Computed values

When a neutral Sb vacancy defect (site 2 of 3) in BiSb₃Te₆ in Cm (30-atom supercell, referenced to the pure elements) is calculated with DFT-r2SCAN (remark: doubtful: it includes the strain energy of another functional's geometry), the formation enthalpy is 0.85 eV.

We ran DFT-PBEsol on the (0001) surface of LiHg₃ in P6₃/mmc (slab thickness = 9.6 Å) and found that its computed band gap Eg is 0.00 eV. Experimentally, bulk LiHg3 (DO_19, P63/mmc) has a band gap of 0 eV (a metal, no gap).

When Sn₂Si₆Ge₅C₃ in C2 is calculated with DFT-PBEsol, the mean density of states in a window of roughly ±0.4 eV centred on EF is 0.238 states/eV per atom.

We ran PET-OMat-S (machine-learned potential) on a neutral Sb-on-Fe antisite in FeNi₆Sb in P4/mmm (32-atom supercell, referenced to the pure elements) and found that its formation enthalpy is -0.05 eV.

We ran DFT-PBEsol on the (112̄0) surface of hcp Re (slab thickness = 12.4 Å) and found that its computed band gap Eg is 0.00 eV. Experiment gives bulk Re (P63/mmc) a band gap of 0 eV (a metal, no gap).

We ran PET-OMat-S (machine-learned potential) on WMoN₂ in I4mm and found that its mean atomic volume is 11.7 Å3/atom.

When Li₂GeO₃ in Cmc2₁ is calculated with DFT-r2SCAN (remark: doubtful: it includes the strain energy of another functional's geometry), the E_form is -2.14 eV atom⁻¹.

We ran DFT-r2SCAN on Y8Sc4In4SN15 in I4mm and found that its length of lattice vector a is 6.810 Å and its unit-cell parameter c is 19.06 Å.

We ran PBE+D3(BJ) on a sheet of CdI2-type SnSe₂ (5L) and found that its cleavage energy is 0.38 J/m2.

When HfNiGeSi in Pmn2₁ is calculated with MACE-MPA-0 (machine-learned potential), the GH is 24.28 GPa and the VRH Young's modulus is 67.26 GPa.

We ran DFT-PBEsol on PtAl in P4/mmm and found that its mean atomic volume is 14.3 Å3/atom.

When the (112̄0) surface of A7 Sb (slab thickness = 4.4 Å) is calculated with revPBE+D3(BJ), the computed band gap Eg is 0.00 eV. In experiments on bulk Sb (amorphous), the band gap is 0.1 eV.

We ran DFT (LDA) on the (110) surface of chalcopyrite AgGaTe₂ (slab thickness = 8.9 Å) and found that its electron affinity is 4.18 eV.

When Bi₂Sb₆SeS₁₁ in Pm is calculated with MACE-MPA-0 (machine-learned potential) (remark: doubtful: it includes the strain energy of another functional's geometry), the E_mix (ref. BiSb₃Se₆ and BiSb₃S₆, both Cm) is -0.471 meV atom⁻¹.

We ran DFT (LDA) on Ge₂SiC in R3m and found that its mean atomic volume is 16.1 Å3/atom.

When the (110) surface of HfFeSe in F4̄3m (slab thickness = 4.1 Å) is calculated with DFT-PBEsol (remark: doubtful), the surface formation energy is 1.64 J/m2.